{"formula": "MnPd3", "sg": "Pm-3m, no. 221", "xc": "optB88-vdW", "net magnetization [μ_B/atom]": 1.13}
{"formula": "α-lithium gallate", "sg": "R-3m, no. 166", "case": "ε_[0001] = -0.5%, uniaxial", "xc": "DFT (PBEsol)", "remark": "without LO-TO splitting", "highest Γ-point phonon frequency [cm-1]": 567}
{"formula": "KLaZr2O6", "sg": "Pmm2, no. 25", "xc": "DFT-LDA", "calculated band gap [eV]": 3.16}
{"formula": "cubic barium titanate", "sg": "Pm-3m, no. 221", "xc": "hybrid DFT (HSE06)", "calculated min. direct gap [eV]": 3.232, "experimental value": "band gap = 3.41 eV (thermal gap from high-temperature equilibrium conductivity (above 600 C), conductivity minimum vs PO2)"}
{"formula": "Ga3B2N5", "sg": "I-4m2", "case": "+3% shear strain between [001] and [110]", "xc": "LAK", "directional harmonic mean hole mass ⟨1/mh*⟩⁻¹ [m₀]": 0.532, "strain energy [meV per atom]": 4.726, "shearing stress [GPa]": 5.571}
{"formula": "FeCo3PtNi3", "sg": "P4mm, no. 99", "case": "ε_[001] = +2%, uniaxial", "xc": "PET-OMat-S (machine-learned potential)", "volume [A^3/atom]": 11.6}
{"formula": "ordered Hf0.5Zr0.5Se2", "sg": "P-4m2, no. 115", "xc": "DFT-LDA", "volume [A^3/atom]": 22.6}
{"formula": "rutile germanium dioxide", "xc": "DFT-LDA", "volume [A^3/atom]": 9.2, "experimental value": "volume = 9.22 Å³/atom (diffraction)"}
{"formula": "ordered CoGe0.125Si0.875", "sg": "R3, no. 146", "xc": "DFT (PBE)", "volume [A^3/atom]": 11.1}
{"formula": "La4Fe3O10", "sg": "I4/mmm, no. 139", "xc": "MACE-MPA-0 (machine-learned potential)", "remark": "without LO-TO splitting", "highest Γ-point phonon frequency [cm-1]": 614}
{"formula": "ordered Ta0.5Nb0.5P", "sg": "P-6m2, no. 187", "xc": "optB88-vdW", "volume [A^3/atom]": 16.2}
{"formula": "hexagonal GeSb4Te7", "sg": "P-3m1", "case": "-0.5% biaxial strain in the (0001) plane", "xc": "rev-vdW-DF2", "a-axis length [Å]": 4.283, "lattice parameter c [Å]": 23.78, "ρ [g/cm3]": 6.387, "average nearest-neighbour interatomic distance [Å]": 3.027, "minimum distance from Ge to its nearest neighbors [Å]": 2.996, "largest Ge–ligand distance in the first coordination shell [Å]": 2.996, "experimental value": "unstrained GeSb4Te7 (hexagonal, P-3m1): a = 4.21, c = 23.65 Å; unstrained GeSb4Te7 (trigonal, P-3m1): density = 6.503 g/cm³ (calculated from lattice parameters)"}
{"formula": "alpha-quartz SiO2", "sg": "P3221", "xc": "HSE06@PBE", "calculated band gap [eV]": 7.44, "experimental value": "band gap = 9.0 eV (quartz, approximate)"}
{"formula": "Fe2CoCu", "sg": "Pmmm, no. 47", "xc": "MACE-MPA-0 (machine-learned potential)", "compression modulus [GPa]": 150}
{"formula": "B2 TiRu", "case": "-2.4% equibiaxial strain in (001)", "xc": "PET-OMAD-S (machine-learned potential)", "remark": "without LO-TO splitting", "highest Γ-point phonon frequency [cm-1]": 235}
{"formula": "PbSnS3", "sg": "R3m, no. 160", "case": "+2.4% equibiaxial strain in (0001)", "xc": "rev-vdW-DF2", "lattice strain perpendicular to the (0001) planes [%]": -4.351}